DFT results

Task: estimate the DFT-PBEsol result for In3SbBi2 [Pmm2] (+1% biaxial strain in the (001) plane).
Answer: cell length a 4.852 Å, b 14.85 Å, unit cell dimension c 4.816 Å, density 8.465 g/cc, mean NN distance 3.063 Å and shortest Sb–X distance (X in the first shell) 3.034 Å

Q: What does DFT-PBE give for Ba6GeN2Te [P-6m2] (+1% biaxial strain in the (0001) plane)?
A: The cell length a is 7.699 Å, the unit cell dimension c is 6.726 Å, the density is 5.060 g/cc, the mean NN distance is 2.935 Å, the shortest N–X distance (X in the first shell) is 2.697 Å and the largest N–ligand distance in the first coordination shell is 2.720 Å.

Task: estimate the rev-vdW-DF2 result for tetragonal CuPb₂CdO₄ [#99] (at 1 GPa).
Answer: cell length a 3.996 Å, unit cell dimension c 8.301 Å, density 8.197 g/cc, mean NN distance 2.192 Å and average Pb-site bond length (4 nearest neighbors) 2.338 Å

Q: What does DFT-r2SCAN give for trigonal NaK₃S₂O₈ [#164]?
A: The cell length a is 5.662 Å, the unit cell dimension c is 7.289 Å, the density is 2.728 g/cc and the mean NN distance is 1.804 Å.
As measured, it has a = 5.68, c = 7.33 Å (aphthitalite) and a density of 2.66 g/cm³ (aphthitalite).

Task: estimate the DFT-PBE result for orthorhombic platinum silicide [#62].
Answer: cell length a 5.657 Å, b 3.629 Å, unit cell dimension c 5.995 Å, density 12.04 g/cc, mean NN distance 2.438 Å and closest interatomic contact involving platinum 2.438 Å
As measured, PtSi (Pnma) has a = 5.61, b = 3.6, c = 5.95 Å (powder, X-ray diffraction, on the paper's own axes) and a density of 12.4 g/cm³ (MnP type).

Q: What does PBE+U give for tetragonal FeRb₃F₅ [#127]?
A: The cell length a is 7.560 Å and the unit cell dimension c is 6.613 Å.

Q: What does DFT-r2SCAN give for monoclinic AlLuLa₂O₆ [#12] (-0.8% uniaxial strain along [001])?
A: The cell length a is 9.709 Å, the b is 5.631 Å, the unit cell dimension c is 5.628 Å, the density is 7.513 g/cc, the mean NN distance is 2.034 Å and the shortest O–X distance (X in the first shell) is 1.904 Å.

Task: estimate the DFT-PBEsol result for rhombohedral GaV₃Ta₃Ge [#146].
Answer: cell length a 7.022 Å, unit cell dimension c 8.453 Å, density 11.56 g/cc and mean NN distance 2.529 Å

Q: What does DFT-PBEsol give for tetragonal Zr₃NbO₈ [#115] (-3% biaxial strain in the (001) plane)?
A: The cell length a is 3.466 Å, the unit cell dimension c is 10.41 Å, the density is 6.569 g/cc, the mean NN distance is 2.037 Å, the shortest O–X distance (X in the first shell) is 2.013 Å and the largest O–ligand distance in the first coordination shell is 2.636 Å.

Task: estimate the DFT-PBE result for tetragonal PbLa₂S₄ [#122] (+3% uniaxial strain along [110]).
Answer: cell length a 8.892 Å, unit cell dimension c 8.744 Å, density 5.898 g/cc, mean NN distance 2.912 Å, shortest Pb–X distance (X in the first shell) 2.986 Å and largest Pb–ligand distance in the first coordination shell 3.258 Å

Task: estimate the DFT-PBE result for orthorhombic ScGe₂NbO₆ [#38] (-2% biaxial strain in the (001) plane).
Answer: cell length a 7.767 Å, b 5.765 Å, unit cell dimension c 6.165 Å, density 4.561 g/cc, mean NN distance 1.927 Å and shortest Nb–X distance (X in the first shell) 1.823 Å

Q: What does r²SCAN+D3(BJ) give for hexagonal TaMo₂NbS₈ [#187] (at 2 GPa)?
A: The cell length a is 3.230 Å, the unit cell dimension c is 23.86 Å, the density is 5.563 g/cc, the mean NN distance is 2.426 Å, the shortest S–X distance (X in the first shell) is 2.410 Å and the largest S–ligand distance in the first coordination shell is 2.443 Å.

Task: estimate the DFT-PBE result for Pb4S2SeTe [R3m].
Answer: cell length a 4.381 Å, unit cell dimension c 42.97 Å, density 7.671 g/cc, mean NN distance 3.068 Å, shortest Pb–X distance (X in the first shell) 3.022 Å and largest Pb–ligand distance in the first coordination shell 3.246 Å

Q: What does PBE+U give for orthorhombic WVNa₂O₆ [#34]?
A: The cell length a is 5.229 Å, the b is 5.538 Å and the unit cell dimension c is 8.529 Å.

Task: estimate the DFT-r2SCAN result for monoclinic Nb₂Ta₄N₃ [#8].
Answer: cell length a 5.306 Å, b 9.164 Å, unit cell dimension c 4.951 Å, density 13.13 g/cc, mean NN distance 2.150 Å and conventional unit cell angle β 90.05 °

Task: estimate the PBE+D3(BJ) result for trigonal GaTlSeTe [#156] (-2.4% biaxial strain in the (0001) plane).
Answer: cell length a 3.996 Å, unit cell dimension c 16.86 Å, density 6.846 g/cc, mean NN distance 2.650 Å, shortest Tl–X distance (X in the first shell) 2.623 Å and largest Tl–ligand distance in the first coordination shell 2.864 Å

Task: estimate the r²SCAN+rVV10 result for WPtS2Se2 [C2/m] (at 1 GPa).
Answer: cell length a 12.34 Å, b 3.470 Å, unit cell dimension c 6.314 Å, density 8.289 g/cc, mean NN distance 2.437 Å and shortest Pt–X distance (X in the first shell) 2.409 Å

Q: What does PBE+D3(BJ) give for 4H-tin disulfide?
A: The cell length a is 3.666 Å, the unit cell dimension c is 11.63 Å, the density is 4.483 g/cc and the mean NN distance is 2.582 Å.
As measured, it has a = 3.645 Å (4H). As measured, SnS2 (P-3m1) has a density of 4.5 g/cm³ (288 to 298 K).

Q: What does PBE+D3(BJ) give for trigonal Mo₃WS₇Se [#156] (-4.5% uniaxial strain along [1-100])?
A: The cell length a is 3.068 Å, the unit cell dimension c is 24.46 Å, the density is 6.276 g/cc, the mean NN distance is 2.378 Å, the shortest S–X distance (X in the first shell) is 2.361 Å and the largest S–ligand distance in the first coordination shell is 2.412 Å.

Q: What does DFT-PBE give for hexagonal Sn₄Ga₂Mn₆Mg [#191]?
A: The cell length a is 5.359 Å and the unit cell dimension c is 8.771 Å.

Task: estimate the DFT-PBEsol result for hexagonal MnHfGe [#189] (+0.75% uniaxial strain along [0001]).
Answer: cell length a 6.516 Å, unit cell dimension c 3.795 Å, density 10.93 g/cc, mean NN distance 2.560 Å, shortest Mn–X distance (X in the first shell) 2.453 Å and largest Mn–ligand distance in the first coordination shell 3.029 Å
Experiment gives unstrained MnHfGe (P-62m) a = 6.699, c = 3.803 Å.

Task: estimate the PBE+U result for NaCr11O17 [R3m].
Answer: cell length a 5.987 Å and unit cell dimension c 36.06 Å

Q: What does PBE+D3(BJ) give for trigonal titanium disulfide [#164] (-2.4% uniaxial strain along [1-100])?
A: The cell length a is 3.303 Å, the unit cell dimension c is 5.543 Å, the density is 3.500 g/cc, the mean NN distance is 2.390 Å, the shortest S–X distance (X in the first shell) is 2.390 Å and the largest S–ligand distance in the first coordination shell is 2.408 Å.
When unstrained TiS2 (CdI2 type, P-3m1) is measured, a = 3.407, c = 5.695 Å (single crystal, X-ray diffraction). When unstrained TiS2 (P-3m1) is measured, the density is 3.22 g/cm³ (293 K).

Q: What does DFT-r2SCAN give for a freestanding sheet of TiSSe?
A: The cell length a is 3.487 Å, the b is 6.046 Å, the mean NN distance is 2.459 Å, the thickness between the outermost atoms is 3.100 Å, the shortest Se–X distance (X in the first shell) is 2.557 Å and the largest Se–ligand distance in the first coordination shell is 2.570 Å.

Task: estimate the DFT-PBEsol result for trigonal Pb₂GeSe₃ [#156].
Answer: cell length a 4.169 Å, unit cell dimension c 20.69 Å, density 7.718 g/cc and mean NN distance 2.934 Å

Q: What does DFT-PBE give for rhombohedral Ga₄C₃ [#166]?
A: The cell length a is 3.402 Å, the unit cell dimension c is 26.66 Å, the density is 5.872 g/cc and the mean NN distance is 2.027 Å.

Task: estimate the DFT-PBEsol result for Mg2BiNbN4 [I-4m2].
Answer: cell length a 4.511 Å, unit cell dimension c 9.385 Å, density 7.069 g/cc and mean NN distance 2.198 Å

Task: estimate the PBE+D3(BJ) result for alpha-tin monoxide [#129].
Answer: cell length a 3.822 Å, unit cell dimension c 4.739 Å, density 6.462 g/cc and mean NN distance 2.235 Å
When it is measured, a = 3.804, c = 4.826 Å (tetragonal PbO (B10) type) and the density is 6.45 g/cm³ (tP4).

Q: What does rev-vdW-DF2 give for trigonal RePtSe₄ [#156] (at 4.5 GPa)?
A: The cell length a is 3.564 Å, the unit cell dimension c is 10.86 Å, the density is 9.691 g/cc, the mean NN distance is 2.513 Å, the shortest Re–X distance (X in the first shell) is 2.536 Å and the largest Re–ligand distance in the first coordination shell is 2.539 Å.

Q: What does DFT-PBEsol give for ferroelectric lithium niobate?
A: The cell length a is 5.133 Å, the unit cell dimension c is 13.81 Å, the density is 4.673 g/cc, the mean NN distance is 1.917 Å, the shortest Li–X distance (X in the first shell) is 2.051 Å and the largest Li–ligand distance in the first coordination shell is 2.238 Å.
In the lab, it shows a = 5.148 Å (trigonal, single crystal) and a density of 4.64 g/cm³ (trigonal, X-ray density).

Q: What does DFT-PBE give for orthorhombic InCdAgSb₂ [#36] (-1% biaxial strain in the (001) plane)?
A: The cell length a is 4.261 Å, the b is 17.08 Å, the unit cell dimension c is 7.167 Å, the density is 7.368 g/cc, the mean NN distance is 2.924 Å and the shortest In–X distance (X in the first shell) is 2.979 Å.

Task: estimate the DFT (LDA) result for hexagonal AlBe [#187].
Answer: cell length a 2.696 Å, unit cell dimension c 3.934 Å, density 2.413 g/cc, mean NN distance 2.508 Å and closest interatomic contact involving aluminum 2.508 Å